Calculated properties

compound & space group & system & theory & remark & result & measured \\
\hline
tetragonal WO3 & P4/ncc & - & GGA-PBEsol & - & lattice constant a 5.272 Å; lattice constant c 7.832 Å; density 7.074 g/cm³; mean distance to the nearest neighbour 1.837 Å; shortest distance from O to its first shell of neighbours 1.772 Å; longest distance from O to its first shell of neighbours 1.902 Å & a = 5.288, c = 7.863 Å (diffraction); WO3 (P21/c): density 7.27 g/cm³ \\
SnReS4 & P2/m & in the unit cell of SnReSe4 & rev-vdW-DF2 & - & mean distance to the nearest neighbour 2.455 Å; mean distance from the S site to its 3 nearest neighbours 2.580 Å & - \\
PbSnTe2 & P4/mmm & +0.8% uniaxial strain along [001] & WC & - & energy relative to the unstrained cell 0.715 meV/atom; uniaxial stress, positive in tension 0.996 GPa & - \\
NaLiHfMoO6 & R3 & - & PET-MAD-S 1.6+D3(BJ) (machine-learned potential) & - & elastic constant C44 50.53 GPa & - \\
Cr2CN & P-6m2 & -4.5% uniaxial strain along [0001] & GGA-PBE & - & volume 8.0 Å³/atom & - \\
MnNiP & P-62m & (0001) in-plane biaxial strain of -1.5% & SevenNet-l3i5 (machine-learned potential) & - & energy relative to the unstrained cell 4.686 meV/atom; mean in-plane stress, positive in tension -4.515 GPa & - \\
TiHfO4 & F-43m & (001) in-plane biaxial strain of -0.5% & PBEsol+D3(BJ)+SOC & - & volume 26.6 Å³/atom & - \\
InGaY2N4 & P-42m & - & SevenNet-l3i5+D3(BJ) (machine-learned potential) & - & bulk modulus 134 GPa & - \\
L12 PdCu3 & - & in the unit cell of AuCu3 & PET-MAD-S 1.6 (machine-learned potential) & - & bulk modulus 98 GPa & - \\
CdMnZnTe3 & Imm2 & - & AM05 & - & largest spin moment on one atom 4.213 μB & - \\
B4PN3 & P-43m & - & GGA-PBE & - & calculated smallest direct gap 1.705 eV & - \\
Ge3Sn & P-3m1 & - & GGA-PBEsol & - & density 5.437 g/cm³; mean distance to the nearest neighbour 2.503 Å; lattice constant a 4.166 Å; lattice constant c 13.68 Å; mean distance from the Sn site to its 4 nearest neighbours 2.646 Å & - \\
MoSeS & P-3m1 & - & PBE0@PBE & - & calculated smallest direct gap 1.914 eV & - \\
Hf3NbO8 & I-42m & - & DFT-LDA & doubtful: the average over energy may be far from the value at the Fermi level itself, and can even change the other way & density of states within about 0.4 eV of the Fermi level 0.336 states/eV per atom & - \\
In2Si2O7 & C2/m & under 5 GPa pressure & GGA-PBE & doubtful & hole mass (harmonic mean over directions) 2.053 m_e & - \\
LaPt2GeSn & Pmm2 & ε_[001] = -3%, uniaxial & GGA-PBEsol & - & lattice constant a 4.528 Å; lattice constant b 4.542 Å; lattice constant c 10.03 Å; density 11.59 g/cm³; mean distance to the nearest neighbour 2.695 Å; shortest distance from Ge to its first shell of neighbours 2.448 Å & - \\
gamma′-Fe3PdN & - & (001) in-plane biaxial strain of +2.4% & LAK & - & density of states within about 0.2 eV of the Fermi level 0.525 states/eV per atom; spin polarisation near the Fermi level -88.11 %; largest spin moment on one atom 3.102 μB & - \\
Y3Si6N11 & P4bm & -1.5% biaxial strain in the (001) plane & MACE-MPA-0+D3(BJ) (machine-learned potential) & - & volume 11.5 Å³/atom & - \\
Hf3SnO8 & Pm-3m & - & r²SCAN & - & energy of formation -3.27 eV/atom & - \\
La2Lu2N3F3 & Pm & - & r²SCAN & - & mean electron mass 0.78 m_e & - \\
Sr2ZrTiO6 & P4mm & under 6 GPa pressure & PBEsol+U & - & calculated band gap 2.74 eV & - \\
CoNiGeSi & P2_1/m & (010) in-plane biaxial strain of -2% & MACE-MPA-0 (machine-learned potential) & - & energy relative to the unstrained cell 4.177 meV/atom; mean in-plane stress, positive in tension -2.630 GPa & - \\
BaBeS4 & P2_1/c & - & GGA-PBE & - & density 3.427 g/cm³; mean distance to the nearest neighbour 2.327 Å; lattice constant a 5.911 Å; lattice constant b 6.090 Å; lattice constant c 7.395 Å; β of the conventional cell 91.41 ° & - \\
Ba3N & P6_3/mcm & ε_[0001] = -0.5%, uniaxial & GGA-PBE & - & mean transverse strain 0.023 % & - \\